crystal; space group; method; result; experiment
Ni2In-type strontium difluoride; -; r2SCAN meta-GGA; "valence-band hole effective mass within the ab plane 12 m₀; effective mass of holes in the c direction 1.1 m₀"; -
Ba2ZnS3; Pnma; HSE06 hybrid DFT; "calculated minimum vertical gap between the valence and conduction bands 2.91 eV; calculated SOC-corrected band gap 2.89 eV"; band gap = 3.18 eV (powder, optical absorption spectrum)
Ti3PtZn2; P4mm; r2SCAN meta-GGA; "ħω_p 1.99 eV; root-mean-square Fermi velocity 1.96 ×10⁵ m/s; ρ0 × λ 27.4 ×10⁻¹⁶ Ω m²; lowest plasma frequency ωp 0.80 eV; largest intraband plasma frequency 2.37 eV; product of resistivity and electron mean free path along the most favourable axis 19.5 ×10⁻¹⁶ Ω m²"; -
Rb3CuBr5; I422; r²SCAN+U+rVV10; "energy above the ground-state hull 9 meV atom⁻¹; mass density 3.93 g/cm3"; -